First-principles data

rigid-ion Morse (force field) run on Mg₂ZrSiO₆ (space group R3) finished: elastic constant C44 = 52.18 GPa, Poisson's ratio (Hill average) = 0.298, longitudinal speed of sound in a polycrystal = 7.858 km/s, transverse speed of sound in a polycrystal = 4.217 km/s, elastic Debye temperature = 639.7 K
PET-MAD-S 1.6 (machine-learned potential) run on Al₃PAs₂ (space group P3m1) finished: formation energy = -0.65 eV per atom
rev-vdW-DF2 run on GaB3N2Sb2 (space group R3m) finished: density of states within about 0.2 eV of the Fermi level = 0.134 states/eV per atom
SevenNet-l3i5+D3(BJ) (machine-learned potential) run on In4TeSe2S (space group P3m1), -3.6% uniaxial strain along [1-100] finished: energy relative to the unstrained cell = 4.653 meV/atom, uniaxial stress, positive in tension = -1.323 GPa
PBEsol run on ordered Sc₀.₇₅Al₀.₂₅N (space group R3̄m) finished: formation energy = -1.84 eV per atom
PET-OMat-S (machine-learned potential) run on TiTaNb₂Ir₈ (space group R3m) finished: volume = 16.3 Å³ per atom
LDA run on rutile VO2 (space group P42/mnm), -2% uniaxial strain along [100] finished: net magnetic moment = 0.29 μB per atom
PBEsol run on NaSn₂As₂ (space group R3̄m) finished: volume = 25.5 Å³ per atom [expt.: volume 25.55 Å³/atom (diffraction)]
GW (G0W0 from PBE) run on ScNbO₄ (space group P4̄m2) finished: theoretical band gap = 2.92 eV [expt.: ScNbO4 (monoclinic wolframite-type, P2/c): band gap 4.8 eV (powder, UV-vis diffuse reflectance)]
PBE+D3(BJ) run on NbSnSe₂Te₂ (space group P2/m), -4.5% equibiaxial strain in (001), other strain components zero finished: mean distance to the nearest neighbour = 2.661 Å, shortest distance from Te to its first shell of neighbours = 2.767 Å, longest distance from Te to its first shell of neighbours = 2.946 Å
PW91 run on ordered MnPS₁.₅Te₁.₅, two-dimensional crystal (remark: doubtful) finished: work function = 4.75 eV
rVV10 run on CuAl₂ (space group I4/mmm), same cell size and shape as RuAl₂ finished: density of states within about 0.2 eV of the Fermi level = 0.394 states/eV per atom, mean Fermi velocity = 10.49 10⁵ m/s
r²SCAN+D3(BJ) run on H₂TeO₄ (space group P2₁2₁2₁), (001) biaxial strain, ε = -1.5% (remark: doubtful) finished: hole mass (harmonic mean over directions) = 5.463 m_e
PBEsol run on TiBi₂AlO₆ (space group R3̄), (0001) biaxial strain, ε = -1.2% finished: lattice constant a = 5.474 Å, lattice constant c = 13.04 Å, density = 8.665 g/cm³, mean distance to the nearest neighbour = 2.016 Å, shortest distance from Ti to its first shell of neighbours = 1.988 Å, longest distance from Ti to its first shell of neighbours = 1.988 Å
PBEsol run on SrAl₂HfO₆ (space group Imm2) finished: mean electron effective mass = 1.16 electron masses
RPBE run on Ti3AlN (space group Pm-3m), +3% uniaxial strain along [110] finished: volume = 14.5 Å³ per atom
PBEsol run on SnZrO₃ (space group R3m) finished: volume = 14.5 Å³ per atom
LDA run on Pt₃Cd₃AlAs (space group Pmm2) finished: density of states within about 0.2 eV of the Fermi level = 0.277 states/eV per atom
PBE+D3(BJ) run on ordered Hf₀.₇₅Zr₀.₂₅S₂ (space group C2/m), (100) biaxial strain, ε = -1.5% finished: longest distance from S to its first shell of neighbours = 2.543 Å, strain normal to the (100) plane = 0.543 %
PBEsol run on ordered In₀.₅Al₀.₅P₀.₅As₀.₅ (space group R3m), (101̄0) biaxial strain, ε = -1% finished: volume = 23.8 Å³ per atom
PBEsol run on GeSiCSn (space group R3m) finished: lattice constant a = 3.727 Å, lattice constant c = 18.36 Å, density = 5.218 g/cm³, mean distance to the nearest neighbour = 2.094 Å
PBEsol run on NaSr₂OsS₆ (space group Fm3̄m), at 6 GPa finished: density of states within about 0.2 eV of the Fermi level = 0.754 states/eV per atom
LDA run on ordered In₀.₇₅Ga₀.₂₅Se (space group I4̄2m), +1% equibiaxial strain in (001), other strain components zero finished: energy relative to the unstrained cell = 1.125 meV/atom, mean in-plane stress, positive in tension = 0.716 GPa
LDA run on ordered In₀.₅Ga₀.₅Se (space group P3̄m1) (remark: doubtful: it includes the strain energy of another functional's geometry) finished: formation energy = -0.49 eV per atom
HSE06@PBE run on ordered In₀.₅Al₀.₅N (space group R3̄m), (0001) biaxial strain, ε = +1% finished: theoretical band gap = 2.85 eV [expt.: In0.5Al0.5N (alloy, wurtzite, P63mc): optical gap 2.56 eV (film, sputtered on sapphire, degenerate n-type 10^20-10^21 cm-3, Burstein-Moss shifted)]
PBE+U run on GdNiGa₂Al₂ (space group Cmcm) finished: lattice constant a = 4.084 Å, lattice constant b = 15.47 Å, lattice constant c = 6.679 Å
MACE-MPA-0 (machine-learned potential) run on ordered CdS₀.₂₅Se₀.₂₅Te₀.₅ (space group Pm) finished: bulk modulus = 38 GPa
GW (G0W0 from PBE) run on rock-salt CsF, +3% equibiaxial strain in (001), other strain components zero finished: theoretical smallest direct gap = 8.425 eV
GFN1-xTB (tight binding) run on In5P3As2 (space group R3m) finished: volume = 27.1 Å³ per atom
PBEsol run on Sr₂HfGeO₆ (space group Fm3̄m), at 5 GPa finished: volume = 11.9 Å³ per atom
PBE run on ordered ZrGe₀.₅Si₀.₅O₄ (space group Cmmm) finished: density = 5.174 g/cm³, mean distance to the nearest neighbour = 1.892 Å, lattice constant a = 6.507 Å, lattice constant b = 6.670 Å, lattice constant c = 6.080 Å, mean distance from the Zr site to its 6 nearest neighbours = 2.091 Å
PBE run on ordered Hf₀.₆Ti₀.₄N (space group R3̄m) finished: lattice constant a = 3.141 Å, lattice constant c = 38.21 Å, density = 10.70 g/cm³, mean distance to the nearest neighbour = 2.206 Å